Calculated properties

Crystal, Space group, System, lab value, Method, Remark, Result
Mn2CoGa, F-43m, "+3.6% biaxial strain in the (001) plane, other dimensions held", "unstrained Mn2CoGa (F-43m): band gap 0 eV (metallic, no gap)", PBEsol+DMFT, -, computed band gap 0.00 eV
ZrW2S5Se, Cm, -, -, rVV10, -, formation energy per atom -0.93 eV atom⁻¹
GaSc3N4, #12, -, -, r2SCAN, -, formation energy per atom -1.65 eV atom⁻¹
In2Al3N5, #119, -, -, r2SCAN0, -, computed band gap 3.66 eV
Sr2Mg2PdPtSi4, #21, "+2.25% (100) biaxial strain, out-of-plane dimension fixed", -, PBEsol, -, lowest ω_opt(Γ) (< 0 if imaginary) 74.55 cm^-1
Fe6In5Pb, #71, -, -, SOGGA11, -, formation energy per atom 0.02 eV atom⁻¹
TiAg, #51, "biaxial ε∥ = +2.4%, (010) plane", unstrained TiAg (P4/mmm): volume 17.17 Å³/atom (diffraction), HSE06, -, average volume per atom 17.8 Å^3/atom
ScHfAl, #129, at the lattice parameters of ScHfSn, -, r2SCAN, -, "⟨dNN⟩ 2.983 Å; ⟨dNN⟩ (Al site, 9-fold coordination) 3.015 Å"
As2STeSe, #10, -, -, r2SCAN+rVV10, without LO-TO splitting, ω_max(Γ) 249 cm^-1
strontium zinc oxide, #63, -, -, optB88-vdW, -, formation energy per atom -2.49 eV atom⁻¹
lanthanum hafnate, #12, -, -, PBEsol, -, "average ε∞ 3.765; n_avg (long-wavelength limit, mean over directions) 1.940"
Pb4CdSe5, #166, -, -, LDA, -, lowest ω_opt(Γ) (< 0 if imaginary) 36.17 cm^-1
Ba4Sr2ZrO8, #139, -, -, HSE06, doubtful: it includes the strain energy of another functional's geometry, ΔH_mix relative to Sr6ZrO8 (Fm-3m) and Ba6ZrO8 (Fm-3m) 30.14 meV per atom
Ga4CN2O, #121, -, -, MACE-MPA-0 (machine-learned potential), -, formation energy per atom -0.55 eV atom⁻¹
MgZnGa, P63/mmc, -, -, HSE06, -, bulk elastic modulus 56 GPa
aluminum niobate, #216, at the lattice parameters of AlVO4, -, G0W0+BSE, -, ground-state direct-exciton binding energy 2.342 eV; E_opt (first bright exciton) 5.690 eV; refractive index n at 589 nm with electron-hole interaction 1.592
D019 WCo3, #194, uniaxial strain ∥ [0001]: -2%, -, PBEsol, without LO-TO splitting, ω_max(Γ) 335 cm^-1
Co3Al, Fm-3m, -, -, r2SCAN, -, average volume per atom 11.3 Å^3/atom
Sr2IrNiO6, #225, -, -, LDA, -, magnetic moment 0.48 μB per atom
Zr4AuCu, Cmmm, -, -, HSE06, -, average volume per atom 20.4 Å^3/atom
InGaAlVAs4, #6, uniaxial strain ∥ [100]: +0.8%, -, PBEsol, -, maximum local spin moment 1.770 μB; strain-induced change in total energy 0.324 meV per atom; stress along the uniaxial loading direction (positive for tension) 0.532 GPa
W6PbGe2P3, Cmm2, -, -, r2SCAN, -, ρ 13.55 g cm⁻³; ⟨dNN⟩ 2.534 Å; a-axis length 4.535 Å; unit-cell edge length b 13.61 Å; cell parameter along the c axis 6.149 Å; average bond length from Ge to its 14 closest atoms 2.985 Å
TlAlPAs, #8, at the lattice parameters of InAlPAs, -, HISS+SOC, -, computed band gap 1.35 eV
YNaO2, #166, at the lattice parameters of YCuO2, -, r2SCAN+D3(BJ)-ATM, -, "lowest ω_opt(Γ) (< 0 if imaginary) -197.2 cm^-1; average ε∞ 3.515; n_avg (long-wavelength limit, mean over directions) 1.875; birefringence Δn (ne − no) -0.275"
scheelite-type calcium molybdate, -, "+3% (110) biaxial strain, out-of-plane dimension fixed", "unstrained CaMoO4 (tetragonal scheelite, I41/a): band gap 4.5 eV (single crystal, optical absorption)", HSE06, -, computed band gap 4.86 eV
Na2YSbSe4, #10, -, -, DD-r2SCANH, -, computed band gap 2.03 eV
MgCdZn2Se2S2, #5, "biaxial ε∥ = -2.25%, (001) plane", -, PBEsol, without LO-TO splitting, ω_max(Γ) 368 cm^-1
Mg2SiO4, Fd-3m, +1.5% uniaxial strain along [111], -, PBEsol, -, strain-induced change in total energy 1.910 meV per atom; stress along the uniaxial loading direction (positive for tension) 4.646 GPa
Ti3AuN, #221, -, -, HISS, "doubtful: the cells may be in different spin or electronic states, so their differences needn't come from the stated change", lowest ω_opt(Γ) (< 0 if imaginary) 138.6 cm^-1
Na7TaO6, #146, -, -, r2SCAN, -, formation energy per atom -1.95 eV atom⁻¹
WMo2Cr, #123, -, -, HSE06, -, computed band gap 0.00 eV
Lu2Sc2N2O3, Cm, -, -, PBEsol, -, computed band gap 1.77 eV